Calculations on YFeB (P4/nmm) with r²SCAN+rVV10 yield a magnetic moment on the iron atom of 1.77 μ_B and a magnetic moment on the boron atom of -0.13 μ_B.

Experiment gives CoPt3 (Pm-3m) an ordered moment of 1.64 μB (Cu3Au type, for Co, atomically ordered) and an ordered moment of 0.26 μB (for Pt, polarized neutron diffraction). Calculations on L12 CoPt3 with r2SCAN yield a magnetic moment on the cobalt atom of 2.30 μ_B and a magnetic moment on the platinum atom of 0.31 μ_B.

With r2SCAN, we obtain for MnCo2 (Cmcm, No. 63) a magnetic moment on the manganese atom of 3.36 μ_B.

With r²SCAN+rVV10, we obtain for BiCmCl6 (C2, No. 5) a Cm magnetic moment of 6.68 μ_B.

Calculations on Na2PaBr6 (P4_2/mnm, No. 136) with r²SCAN+rVV10 yield a magnetic moment on the protactinium atom of 0.97 μ_B.

Calculations on CsHg2PuBr8 (P-1) with r²SCAN+rVV10 yield a magnetic moment on the plutonium atom of 4.79 μ_B.

With r²SCAN+rVV10, we obtain for MnTi2Se6 (C2/m, No. 12) a magnetic moment on the manganese atom of 3.21 μ_B and a magnetic moment on the titanium atom of 0.06 μ_B.

Calculations on La2Cr2Si2C (I4/mmm, No. 139) with r²SCAN+rVV10 yield a magnetic moment on the lanthanum atom of -0.14 μ_B, a magnetic moment on the chromium atom of 1.55 μ_B, a magnetic moment on the silicon atom of -0.09 μ_B and a magnetic moment on the carbon atom of -0.24 μ_B.

With r²SCAN+U, we obtain for Cu2V6O15 (P-1, No. 2) a magnetic moment on the copper atom of -0.09 μ_B.

Calculations on CaVO3 (C2/m) with r2SCAN yield a magnetic moment on the vanadium atom of 0.81 μ_B.